First-principles data

Task: estimate the mBEEF result for Pd6NiAu (P4/mmm) (no spin).
Answer: calculated VBM–CBM gap 0.00 eV

In the lab, C4H8N2O3 (P21) shows a volume of 8.03 Å³/atom (90 K, diffraction).
Task: estimate the MACE-MPA-0+D3(BJ) (machine-learned potential) result for C4H8N2O3 (P21).
Answer: V/N 8.3 Å³ per atom

Q: What does PET-MAD-S 1.6 (machine-learned potential) give for Cd2Sn2AsSb3 (C2) (-2.25% biaxial strain in the (100) plane)?
A: The V/N is 32.5 Å³ per atom.

Q: What does rev-vdW-DF2 give for LuRuZn4 (F-43m) (remark: doubtful: it includes the strain energy of another functional's geometry)?
A: The formation enthalpy is -0.28 eV atom⁻¹.

Task: estimate the DFT (LDA) result for W2MoSe4Te2 (P3m1) (+1.5% biaxial strain in the (0001) plane, other dimensions held).
Answer: harmonic mean of the directional hole effective masses 0.980 m₀

Task: estimate the PET-OMAD-S (machine-learned potential) result for Sc2Zr6AsP3 (Amm2).
Answer: V/N 18.3 Å³ per atom

Q: What does DFT-PBEsol give for a freestanding sheet of Ag2BrI (remark: doubtful)?
A: The electron affinity χ is 4.30 eV.

Q: What does DFT (r2SCAN) give for TlRbLa2O4 (P-6m2) (on the lattice of CsRbLa2O4)?
A: The bulk elastic modulus is 59 GPa.